Computed values

Formula; Space group; Case; measured; Method; Remark; Volume per atom [Å3/atom]
strontium tantalum oxide (Sr₂Ta₂O₇); Cmc2₁; -; volume 13.84 Å³/atom (diffraction); SevenNet-l3i5 (machine-learned potential); doubtful; 14
Pt2CuAl; P2/m; -2% uniaxial strain along [001]; -; MACE-MPA-0 (machine-learned potential); -; 14